DFT results

MoNi2Al intermetallic [#123] (+4.5% shear strain between [110] and [001]) was studied in PET-OMat-S (machine-learned potential), where its lowest optical-branch frequency at the BZ center (negative for an imaginary mode) equals 148.8 cm⁻¹.
In experiments on CdTe (F-43m) at ambient pressure, the thermal conductivity is 7.5 W/(m K) (300 K). In experiments on CdTe (sphalerite, F-43m) at ambient pressure, the thermal conductivity is 5.85 W/(m K) (300 K). wurtzite CdTe [P63mc] (at 2 GPa) was studied in PBEsol, where its lowest optical-branch frequency at the BZ center (negative for an imaginary mode) equals 24.12 cm⁻¹, its average lattice thermal conductivity at 300 K equals 3.559 W m-1 K-1, its κ_L perpendicular to c at 300 K equals 3.302 W m-1 K-1 and its isotopically pure lattice thermal conductivity κ_pure at 300 K, averaged over x, y and z equals 3.611 W m-1 K-1.
Within PET-OMAD-S (machine-learned potential), InGaPAs [#25] is found to have a lowest optical-branch frequency at the BZ center (negative for an imaginary mode) of 44.42 cm⁻¹.
Cd2Sn2AsSb3 [#5] (+3% uniaxial strain along [100]) was studied in r²SCAN, where its lowest optical-branch frequency at the BZ center (negative for an imaginary mode) equals 38.14 cm⁻¹.